First-principles data

crystal & space group & functional & result & experiment \\
\hline
rhombohedral F6 Mg1 W1 & R$\bar{3}$ & r2SCAN+U & dω_max/dP -2.9 cm-1/GPa; γ$_{i}$ of the highest-frequency mode -0.08; minimum mode Grüneisen parameter for frequencies at or above 50 cm-1 -0.4; modulus of volume elasticity 17 GPa & - \\
cubic Fe4 Sb12 Sr1 & Im$\bar{3}$ & DFT-r2SCAN & dω_max/dP 7.1 cm-1/GPa; γ$_{i}$ of the highest-frequency mode 1.98; minimum mode Grüneisen parameter for frequencies at or above 50 cm-1 -2.3; modulus of volume elasticity 72 GPa & bulk modulus = 91 GPa (filled skutterudite, 300 K, high-pressure synchrotron powder XRD) \\
monoclinic Hf1 O4 V1 & C2/m & r2SCAN+U & dω_max/dP 4.9 cm-1/GPa; γ$_{i}$ of the highest-frequency mode 0.80; modulus of volume elasticity 147 GPa & - \\
monoclinic As1 Mg2 P3 Si2 & C2 & DFT-r2SCAN & dω_max/dP 8.3 cm-1/GPa; γ$_{i}$ of the highest-frequency mode 1.31; minimum mode Grüneisen parameter for frequencies at or above 50 cm-1 -1.3; modulus of volume elasticity 75 GPa & - \\
tetragonal Mn2 Si2 Y1 & I4/mmm & DFT-r2SCAN & dω_max/dP 4.4 cm-1/GPa; γ$_{i}$ of the highest-frequency mode 1.50; minimum mode Grüneisen parameter for frequencies at or above 50 cm-1 1.18; modulus of volume elasticity 128 GPa & - \\
inverse spinel Zn$_{2}$SnO$_{4}$ & Imma & DFT-r2SCAN & dω_max/dP 5.1 cm-1/GPa; γ$_{i}$ of the highest-frequency mode 1.28; minimum mode Grüneisen parameter for frequencies at or above 50 cm-1 -0.5; modulus of volume elasticity 162 GPa & Zn2SnO4 (inverse cubic spinel, Fd-3m): bulk modulus = 150 GPa (300 K, high-pressure synchrotron powder XRD) \\
tetragonal As1 Pd5 Tl1 & P4/mmm & DFT-r2SCAN & dω_max/dP 3.7 cm-1/GPa; γ$_{i}$ of the highest-frequency mode 2.50; minimum mode Grüneisen parameter for frequencies at or above 50 cm-1 2.09; modulus of volume elasticity 152 GPa & - \\
BaTi6O13 & P-1 & DFT-r2SCAN & dω_max/dP 3.5 cm-1/GPa; γ$_{i}$ of the highest-frequency mode 0.56; minimum mode Grüneisen parameter for frequencies at or above 50 cm-1 0.42; modulus of volume elasticity 136 GPa & - \\
stannite-type Cu$_{2}$ZnSiTe$_{4}$ & - & r2SCAN+rVV10 & dω_max/dP 6.7 cm-1/GPa; γ$_{i}$ of the highest-frequency mode 1.15; minimum mode Grüneisen parameter for frequencies at or above 50 cm-1 -1.5; modulus of volume elasticity 60 GPa & - \\
lithium gallosilicate bromide sodalite (Li$_{4}$Ga$_{3}$Si$_{3}$O$_{12}$Br) & - & DFT-r2SCAN & dω_max/dP 4.0 cm-1/GPa; γ$_{i}$ of the highest-frequency mode 0.23; minimum mode Grüneisen parameter for frequencies at or above 50 cm-1 -0.8; modulus of volume elasticity 59 GPa & - \\
cubic Al6 Ca4 O13 & I$\bar{4}$3m & DFT-r2SCAN & dω_max/dP 6.0 cm-1/GPa; γ$_{i}$ of the highest-frequency mode 0.70; minimum mode Grüneisen parameter for frequencies at or above 50 cm-1 -9.9; modulus of volume elasticity 101 GPa & - \\
orthorhombic Al2 F16 Sr5 & Ccce & DFT-r2SCAN & dω_max/dP 7.6 cm-1/GPa; γ$_{i}$ of the highest-frequency mode 0.77; minimum mode Grüneisen parameter for frequencies at or above 50 cm-1 -1.0; modulus of volume elasticity 69 GPa & - \\
CaSnO3 & Cmcm & DFT-r2SCAN & dω_max/dP 6.2 cm-1/GPa; γ$_{i}$ of the highest-frequency mode 1.32; minimum mode Grüneisen parameter for frequencies at or above 50 cm-1 0.7; modulus of volume elasticity 148 GPa & CaSnO3 (Pnma): bulk modulus = 163 GPa \\
V3B4 & Immm & DFT-r2SCAN & dω_max/dP 4.4 cm-1/GPa; γ$_{i}$ of the highest-frequency mode 1.39; minimum mode Grüneisen parameter for frequencies at or above 50 cm-1 1.13; modulus of volume elasticity 290 GPa & - \\
cubic Al4 Pt13 Y6 & Im$\bar{3}$m & DFT-r2SCAN & dω_max/dP 4.0 cm-1/GPa; γ$_{i}$ of the highest-frequency mode 1.76; minimum mode Grüneisen parameter for frequencies at or above 50 cm-1 0.8; modulus of volume elasticity 157 GPa & - \\
cubic Pd1 Sb1 Te1 & P2$_{1}$3 & DFT-r2SCAN & dω_max/dP 4.3 cm-1/GPa; γ$_{i}$ of the highest-frequency mode 2.13; minimum mode Grüneisen parameter for frequencies at or above 50 cm-1 0.0; modulus of volume elasticity 85 GPa & - \\
tetragonal Co1 P1 Ta4 & P4/mcc & DFT-r2SCAN & dω_max/dP 2.4 cm-1/GPa; γ$_{i}$ of the highest-frequency mode 1.54; minimum mode Grüneisen parameter for frequencies at or above 50 cm-1 0.9; modulus of volume elasticity 235 GPa & - \\
MoN & Pnma & DFT-r2SCAN & dω_max/dP 3.1 cm-1/GPa; γ$_{i}$ of the highest-frequency mode 1.64; minimum mode Grüneisen parameter for frequencies at or above 50 cm-1 -0.07; modulus of volume elasticity 345 GPa & MoN (P63mc): bulk modulus = 345 GPa (powder, synchrotron X-ray diffraction in a diamond anvil cell) \\
orthorhombic Co1 Ru1 & Pmma & DFT-r2SCAN & dω_max/dP 2.3 cm-1/GPa; γ$_{i}$ of the highest-frequency mode 2.22; minimum mode Grüneisen parameter for frequencies at or above 50 cm-1 1.8; modulus of volume elasticity 249 GPa & - \\
CaIrO3-type NaCoF$_{3}$ & - & r2SCAN+U & dω_max/dP 7.7 cm-1/GPa; γ$_{i}$ of the highest-frequency mode 1.14; minimum mode Grüneisen parameter for frequencies at or above 50 cm-1 0.18; modulus of volume elasticity 70 GPa & - \\
BaTa2O6 & Pbam & DFT-r2SCAN & dω_max/dP 2.8 cm-1/GPa; γ$_{i}$ of the highest-frequency mode 0.42; minimum mode Grüneisen parameter for frequencies at or above 50 cm-1 -0.81; modulus of volume elasticity 125 GPa & - \\
MgMnO$_{3}$ ilmenite & - & r2SCAN+U & dω_max/dP 4.6 cm-1/GPa; γ$_{i}$ of the highest-frequency mode 1.20; minimum mode Grüneisen parameter for frequencies at or above 50 cm-1 0.96; modulus of volume elasticity 181 GPa & - \\
Y2Ni2Ga & Immm & DFT-r2SCAN & dω_max/dP 4.6 cm-1/GPa; γ$_{i}$ of the highest-frequency mode 2.18; minimum mode Grüneisen parameter for frequencies at or above 50 cm-1 0.6; modulus of volume elasticity 98 GPa & - \\
orthorhombic B4 Hf3 & Immm & DFT-r2SCAN & dω_max/dP 4.8 cm-1/GPa; γ$_{i}$ of the highest-frequency mode 1.43; minimum mode Grüneisen parameter for frequencies at or above 50 cm-1 1.04; modulus of volume elasticity 221 GPa & - \\
monoclinic Au2 Ba1 O16 S4 & C2/m & DFT-r2SCAN & dω_max/dP 7.5 cm-1/GPa; γ$_{i}$ of the highest-frequency mode 0.06; minimum mode Grüneisen parameter for frequencies at or above 50 cm-1 -0.03; modulus of volume elasticity 11 GPa & - \\
monoclinic Ag1 P2 S6 V1 & P2/c & r2SCAN+rVV10 & dω_max/dP 2.2 cm-1/GPa; γ$_{i}$ of the highest-frequency mode 0.09; minimum mode Grüneisen parameter for frequencies at or above 50 cm-1 -0.08; modulus of volume elasticity 26 GPa & - \\
tetragonal K2 O7 P2 Zn1 & P4$_{2}$/mnm & DFT-r2SCAN & dω_max/dP 5.9 cm-1/GPa; γ$_{i}$ of the highest-frequency mode 0.24; minimum mode Grüneisen parameter for frequencies at or above 50 cm-1 -0.1; modulus of volume elasticity 51 GPa & - \\
SrB4O7 & Pmn21 & DFT-r2SCAN & dω_max/dP 4.1 cm-1/GPa; γ$_{i}$ of the highest-frequency mode 0.49; minimum mode Grüneisen parameter for frequencies at or above 50 cm-1 0.45; modulus of volume elasticity 160 GPa & - \\
orthorhombic Ba2 O3 Sr1 & Immm & DFT-r2SCAN & dω_max/dP 4.8 cm-1/GPa; γ$_{i}$ of the highest-frequency mode 1.17; minimum mode Grüneisen parameter for frequencies at or above 50 cm-1 0.8; modulus of volume elasticity 80 GPa & - \\
MgCu2-type BaRh$_{2}$ & - & DFT-r2SCAN & dω_max/dP 6.1 cm-1/GPa; γ$_{i}$ of the highest-frequency mode 3.52; minimum mode Grüneisen parameter for frequencies at or above 50 cm-1 -1.0; modulus of volume elasticity 105 GPa & - \\
A-site-ordered perovskite GdCu$_{3}$Fe$_{4}$O$_{12}$ & - & r2SCAN+U & dω_max/dP 4.3 cm-1/GPa; γ$_{i}$ of the highest-frequency mode 1.48; minimum mode Grüneisen parameter for frequencies at or above 50 cm-1 0.2; modulus of volume elasticity 211 GPa & - \\
Gd2MoO6 & C2/c & DFT-r2SCAN & dω_max/dP 2.0 cm-1/GPa; γ$_{i}$ of the highest-frequency mode 0.27; minimum mode Grüneisen parameter for frequencies at or above 50 cm-1 -1.1; modulus of volume elasticity 117 GPa & - \\